DFT results

| Compound | Space group | Theory | Remark | Result | experiment |
|---|---|---|---|---|---|
| ThGeOTe2 | R-3m, #166 | r²SCAN+rVV10 | - | theoretical density 7.22 g/cm^3; cohesive energy per atom 5.27 eV/atom; total DOS at the Fermi energy 0.233 per eV per atom | - |
| PrMg2Zn4 | P4/nmm | DFT-r2SCAN | 4f levels left out | computed energy band gap 0.00 eV | - |
| TiMgLa2O6 | R-3, #148 | DFT-r2SCAN | - | net magnetization 0.00 μB/atom | - |
| Ga4IrTc | F222, #22 | DFT-r2SCAN | - | volume per atom 14.3 Å^3/atom | - |
| Ag3Na4Cl7 | R-3m, #166 | DFT-HSE06 | - | computed direct band gap 3.17 eV | - |
| MgCu2-type Ru2Sm | - | DFT-PBE | - | formation energy -0.17 eV/atom | - |
| CaLiAs | Pnma, #62 | an optimally tuned hybrid (PBE-based) | - | tuned percentage of short-range HF exchange 30.6 %; Wannier function spread (tuning orbital) 3.28 Å² | - |
| Ni2Mg4SiO8 | I4/mmm, #139 | a study of an altermagnet's splitting in HSE06 (with r²SCAN+U's k-mesh correction) | from a coarse k-mesh | average altermagnetic spin splitting (HSE06) 0.068 eV | - |
| LiSbS2 | Pnma, #62 | r²SCAN+D4 | - | volume per atom 22.0 Å^3/atom | - |
| AcPtSb | P213 | DFT-r2SCAN | - | volume per atom 29.1 Å^3/atom | - |
| Ba4P2O | I4/mmm, #139 | DFT-HSE06 | - | computed direct band gap 1.28 eV | - |
| CoPrO3 | P63mc, #186 | DFT-PBE | - | volume per atom 11.9 Å^3/atom | CoPrO3 (Pm-3m): volume 10.80 Å³/atom (diffraction) |
| LaPd3O4 | Pm-3n | DFT-r2SCAN | - | net magnetization 0.00 μB/atom | - |
| GdBrCl | R3m, #160 | r²SCAN+rVV10 | the magnetic order is undecided | energy change from FM to the most stable non-FM ordering 1 meV per magnetic atom | - |
| AlF3 | Pm-3m | DFT-r2SCAN | - | volume per atom 11.6 Å^3/atom | AlF3 (R-3c): volume 10.92 Å³/atom (diffraction) |
| CrB2 | R-3m | DFT-PBE | - | formation energy -0.42 eV/atom | CrB2 (C32, hexagonal, P6/mmm): formation enthalpy -31 kcal/mol |